At the HISS level, weberite-type La3NbO7 (Pnma, No. 62) shows a calculated energy band gap of 5.18 eV. Measurements on La3NbO7 (phase not stated) find a band gap of 3.9 eV (powder). According to mTASK, tetragonal MnCu14Al (P4/mmm, No. 123) has a total magnetic moment per atom of 0.28 μB per atom. According to LDA, orthorhombic BaIrGa2 (Cmcm, No. 63) (remark: doubtful) has a mean density of states in a window of roughly ±0.2 eV centred on E_F of 0.509 states/eV per atom. According to LDA, tetragonal Ti3Cu4 (I4/mmm, No. 139) has a mean density of states in a window of roughly ±0.2 eV centred on E_F of 0.626 states/eV per atom and a maximum local spin moment of 0.000 μ_B. Experiment gives it an ordered moment of 0.17 μB (single crystal, for Ti, 5 K, single-crystal neutron diffraction). According to r2SCAN, rhombohedral Sn7Ge2Si5 (R3m, No. 160) has an a-axis lattice constant of 4.266 Å, a lattice parameter c of 73.55 Å, a ρ_calc of 4.798 g/cm³ and an avg. NN distance r_NN of 2.545 Å. At the HSE06 level, tetragonal K2MgCl2I2 (I4/mmm, No. 139) (at 0.5 gigapascals) shows an E_onset (α = 10 μm⁻¹) of 6.026 eV, a reflectivity at 589 nm of 7.916 %, a real refractive index (589 nm) of 1.783, an extinction coefficient at 589 nm of 0.000, a real refractive index (193 nm) of 2.367 and an extinction coefficient at 193 nm of 0.223. According to PET-OMat-S (machine-learned potential), monoclinic WMo3 (P2/m, No. 10) (remark: without LO-TO splitting) has a highest Γ-point phonon frequency of 250 1/cm. According to WC, trigonal Hg3ZnS2Te2 (P3m1, No. 156) has a calculated energy band gap of 0.00 eV. At the HSE06 level, Ti4MoIr3 (I4/mmm) (on the lattice of Hf4MoIr3) shows an elastic constant C33 of 237.8 GPa, an elastic constant C44 of 50.48 GPa, a Poisson's ratio (Hill) of 0.314, an aggregate compressional wave velocity V_P of 3.964 km s⁻¹, an aggregate shear-wave velocity V_S of 2.064 km s⁻¹ and a Debye temperature from elastic wave velocities of 265.3 K. According to PBEsol, monoclinic AgCuIn4 (C2/m, No. 12) (remark: doubtful: it relaxed to a cell whose proportions differ from the given one's by over 8%; without LO-TO splitting) has a highest Γ-point phonon frequency of 160 1/cm. At the HSEsol level, Tl2ZnF4 (I4/mmm) (+2% biaxial strain in the (001) plane) shows an E_onset (α = 10 μm⁻¹) of 5.139 eV, a reflectivity at 589 nm of 8.690 %, a real refractive index (589 nm) of 1.836, an extinction coefficient at 589 nm of 0.000, a real refractive index (193 nm) of 2.011 and an extinction coefficient at 193 nm of 1.135. According to MACE-MPA-0 (machine-learned potential), tetragonal Ag4Zn5Al (P4/mmm, No. 123) has a G_VRH of 21.59 GPa, an E_Hill of 59.18 GPa, an elastic constant C11 of 114.3 GPa, an elastic constant C12 of 46.08 GPa, an elastic constant C13 of 68.16 GPa and an elastic constant C33 of 92.47 GPa. According to r2SCAN, rhombohedral ZrNbFe3Co (R3m, No. 160) (remark: doubtful) has a calculated energy band gap of 0.00 eV. At the LDA level, orthorhombic K4Cu2AsSb (Amm2, No. 38) (uniaxially strained by -3% along [100]) shows a hole effective mass (harmonic mean over directions) of 1.442 m_0. According to HSE06, monoclinic MgGaSiN3 (Cc, No. 9) has an E_onset (α = 10 μm⁻¹) of 6.018 eV, a reflectivity at 589 nm of 12.04 %, a real refractive index (589 nm) of 2.062, an extinction coefficient at 589 nm of 0.000, a real refractive index (193 nm) of 2.692 and an extinction coefficient at 193 nm of 0.204. At the optB86b-vdW level, Au3Sn (I4/mmm) shows a ΔH_f of -0.06 eV per atom. According to PBEsol, TiRh3 (Pm-3m) has a V/N of 13.7 Å³/atom. Experiment gives it a volume of 13.96 Å³/atom (diffraction). According to HSE06, Ga2AlAs3 (Cm) has a ΔH_f of -0.52 eV per atom. According to mBJ, SnGe4Te5 (Cm) (+2% uniaxial strain along [100]) (remark: doubtful) has a m_e* of 0.09 m_0. At the PET-MAD-S 1.6+D3(BJ) (machine-learned potential) level, monoclinic HfTiS3Se (Cm, No. 8) shows a ΔH_f of -1.66 eV per atom. According to PET-OMat-S (machine-learned potential), tetragonal PtCo4 (I4/m, No. 87) (remark: without LO-TO splitting) has a highest Γ-point phonon frequency of 234 1/cm. At the PBEsol level, tetragonal SmScSi (I4/mmm, No. 139) shows an a-axis lattice constant of 4.241 Å, a lattice parameter c of 15.68 Å, a ρ_calc of 5.263 g/cm³, an avg. NN distance r_NN of 2.938 Å, a min. Sm–1NN distance of 3.128 Å and a maximum distance from Sm to its first-shell neighbors of 3.762 Å. Experimentally, it has a = 4.255, c = 15.56 Å (diffraction). According to r2SCAN+SOC, tetragonal Mn3CoNi4 (P4/mmm, No. 123) ((001) in-plane biaxial strain of -3%) has a mean density of states in a window of roughly ±0.2 eV centred on E_F of 0.995 states/eV per atom, a maximum local spin moment of 2.688 μ_B and a maximum absolute local orbital moment of 0.068 μ_B. At the HSE06+D3 level, orthorhombic ZrSnTe4 (Cmc2_1, No. 36) (uniaxially strained by +0.75% along [010]) shows a maximum distance from Te to its first-shell neighbors of 3.073 Å. According to r2SCAN, trigonal CaZrSeO6 (P312, No. 149) ((11-20) in-plane biaxial strain of +0.8%) has a V/N of 13.1 Å³/atom. At the r2SCAN level, α-NiMoO4 (C2/m) (+2.4% biaxial strain in the (001) plane, other dimensions held) shows a total magnetic moment per atom of 0.33 μB per atom. At the revTPSS level, tetragonal Mo5Pd (P4/mmm, No. 123) (fixed Ta5Pd cell) shows a calculated energy band gap of 0.00 eV. At the vdW-DF2 level, tetragonal Cu2HgSnTe4 (I-42m, No. 121) ((100) in-plane biaxial strain of -1.5%) shows a calculated energy band gap of 0.00 eV. At the PET-MAD-S 1.6 (machine-learned potential) level, tetragonal Ag2CuAlSe4 (I-4, No. 82) shows a lowest Γ-point phonon frequency excluding acoustic modes (imaginary reported as negative) of 38.61 1/cm. At the PBEsol level, tetragonal PuIr2Si2 (P4/nmm, No. 129) (uniaxially strained by +0.75% along [110]) (remark: not the ground state) shows a mean transverse normal strain of -0.245 %. According to HSE06, tetragonal AgAl2Se4 (P-42m, No. 111) has a ΔH_f of -0.68 eV per atom. According to HSE06, rhombohedral SrCdSSe (R3m, No. 160) has a m_e* of 0.18 m_0.